According to PET-OMat-S (machine-learned potential), HfRuPtSi2 (I-4m2) (remark: without LO-TO splitting) has a top zone-centre optical mode of 558 1/cm.

At the PBE level, RbAsF6 (R-3) (remark: doubtful) shows a directionally averaged hole effective mass (harmonic mean) of 7.274 mₑ.

According to LAK, PtCuAl5 (Cm) has a DOS within ~0.2 eV of EF of 0.301 states/eV per atom.

At the PBE+D3(BJ) level, InGaTe2 (P-6m2) shows a ρ of 5.647 g/cm^3, an average distance from each atom to its closest neighbor of 2.694 angstrom, a lattice constant a of 4.200 angstrom, a c-axis lattice parameter of 16.93 angstrom and an average Te-site bond length (3 nearest neighbors) of 2.774 angstrom.

At the MACE-MPA-0 (machine-learned potential) level, BaAl2SnO6 (R32) (at 5 GPa) shows a mean atomic volume of 11.2 Å³ per atom.

At the rev-vdW-DF2 level, CdZn2Te3 (C222_1) (remark: doubtful: it includes the strain energy of another functional's geometry) shows a formation energy from the elements of -0.43 eV/atom.

According to PET-MAD-S 1.6 (machine-learned potential), TiNbAl4 (P2) has a mean atomic volume of 16.5 Å³ per atom.

At the PBEsol level, FeTi2S4 (C2/m) (+1% biaxial strain in the (001) plane) shows a strain energy of 2.091 meV per atom and a mean biaxial stress (tension positive) of 2.505 GPa.

At the PBE+U level, Sr2LuCr3O8 (P4/mmm) shows a lattice constant a of 3.889 angstrom and a c-axis lattice parameter of 11.63 angstrom.

At the HSEsol level, Ti2GeO6 (C222) (-1.2% uniaxial strain along [100]) shows a theoretical electronic band gap of 5.40 eV.

According to PBE, zinc-blende GaN (F-43m) (at 4.5 GPa) has a mean atomic volume of 11.5 Å³ per atom. Measurements on GaN (P63mc) at ambient pressure find a volume of 11.52 Å³/atom (diffraction).

According to GFN1-xTB (tight binding), ordered Sn0.5Ge0.4Si0.1 (Cm) has a Debye characteristic temperature from elastic data of 227.6 K.